Computed values

r2SCAN+rVV10 gives a (111)-oriented surface of Ga7Cs3Si6Sb4 in F-43m a γ_surf of 0.6 J m-2.
r2SCAN+U gives Ta3HfCu3O11 in C2/c a theoretical lowest direct bandgap of 2.59 eV.
HSE06 predicts that NbAl2Mg2LiSi2O12 in P2_1 has a theoretical bandgap of 5.3 eV.
r2SCAN+U+rVV10 gives a (511)-oriented surface of Cu2O in C2/m (remark: may be polar) a γ_surf of 1.1 J m-2.
r2SCAN gives the (100) surface of Ca15Sc(BO3)(SeO3)15 in P1 (remark: may be polar) a γ_surf of 0.4 J m-2.
r2SCAN predicts that Mo2Zr7Sc3N12 in C2/m has a ΔE vs. competing phases of 32 meV per atom and a total density of states (TDOS) at E_F of 0.22 per eV per atom.
r2SCAN predicts that Zn3GeAs2S2 in P-4m2 has a ΔE_f of -0.6 eV/atom.
r2SCAN+U gives Mg3Ge3V2O12 in C2/c a ΔE_f of -2.4 eV/atom.
HSE06 predicts that Mg2GeO4 in Pnma has a magnetization M of 0.0 μ_B/atom.
r2SCAN+rVV10 gives a (101)-oriented surface of LiVO4H2 in C2 an IP of 7.4 eV.
r2SCAN+rVV10 gives Lu2O2Se in I4/mmm an average volume per atom of 16 A^3/atom.
r2SCAN gives a (001)-oriented surface of Be2SrN2 in I4/mcm (remark: about 2.5 eV more on a face of like energy) an ionization potential (semilocal DFT) of 1.31 eV and an electron affinity (semilocal DFT) of -1.02 eV.
r2SCAN+rVV10 predicts that Al2Ga2Ir4Cs in P4/nmm has a magnetization M of 0.0 μ_B/atom.
r2SCAN predicts that a (11-22)-oriented surface of WMgSiO6 in P312 has a γ_surf of 0.9 J m-2.
r2SCAN+U predicts that a (110)-oriented surface of TcNi4Mg12LiO18 in P4/nmm (on: cation) has an E_ads(CO) on a metal or metalloid ion of -0.42 eV, an E_ads(H2O) on a metal or metalloid ion of -0.67 eV and a CO adsorption energy minus H2O adsorption energy on a metal/metalloid cation of 0.26 eV.
r2SCAN predicts that ZnMnZr2 in Fm-3m has a maximum local magnetic moment of 3.61 Bohr magnetons, a saturation magnetisation μ_0M_s of 0.32 T, an unsigned degree of spin polarisation at E_F of 47 % and an energy of the lowest non-ferromagnetic order relative to the ferromagnetic state of 114 meV per magnetic atom.
r2SCAN+rVV10 predicts that SeO2 in Ama2 has an average volume per atom of 14 A^3/atom. As measured, SeO2 (P42/mbc) has a volume of 14.65 Å³/atom (173 K, diffraction).
r2SCAN+rVV10 predicts that In4CdP4Se in R3m has a ΔE_f of -0.4 eV/atom.
r2SCAN+rVV10 predicts that Bi2PbS4 in P-6 has an average volume per atom of 25 A^3/atom. Experiment gives Bi2PbS4 (Pnma) a volume of 25.03 Å³/atom (diffraction).
an optimally tuned hybrid with spin-orbit coupling predicts that GaCsSe2-mC64 has a theoretical bandgap of 3.6 eV.
PBEsol gives a (11-23)-oriented surface of Be3Cu2B in R-3m a WF of 4.7 eV.
r2SCAN+rVV10 predicts that Mg18GeSe6S13 in R-3 has a magnetization M of 0.0 μ_B/atom.
r2SCAN+rVV10 predicts that CuHf2Si2PSe in P4/nmm has a ⟨γ⟩_Wulff of 0.72 J m-2, a percentage of total facet area from the dominant form in the equilibrium morphology of 72 %, a flatness of the minimum-surface-energy crystal shape of 5.46, an elongation of the equilibrium crystal shape of 1, a sphericity Ψ of the equilibrium particle shape of 0.61 and an E_form (5 nm NP) of -0.759 eV/atom.
r2SCAN+rVV10 gives NaLi2Co4Ga5 in P4/nmm a maximum local magnetic moment of 0.87 Bohr magnetons, a saturation magnetisation μ_0M_s of 0.00 T and an unsigned degree of spin polarisation at E_F of 0.00 %.